When matlockite-type BaBrF is calculated with r2SCAN+rVV10, the theoretical density is 5.24 g/cm3, the E_compound − E_competing phases is -70 meV per atom and the cohesive energy of the solid is 5.01 eV per atom. When it is measured, the density is 4.96 g/cm³ (291 K).
We ran PBEsol with the coupling to phonons on cubic Au1 Ge1 Li2 in F-43m and found that its linear specific heat coefficient is 3.53 mJ/(mol K²).
We ran r²SCAN on trigonal Cl5 Cs1 Hg2 in P31m and found that its ion-clamped dielectric constant is 3.26.
We ran r²SCAN on Ru2MnSb in Fm-3m and found that its site magnetic moment (max.) is 3.85 Bohr magnetons, its magnetisation μ0M is 0.00 T, its modulus of the electron spin polarization P(EF) is 0.0 % and its E(lowest non-FM order) − E(FM) is -13 meV per magnetic atom. Experiment gives it an ordered moment of 4.4 μB (for Mn, neutron diffraction).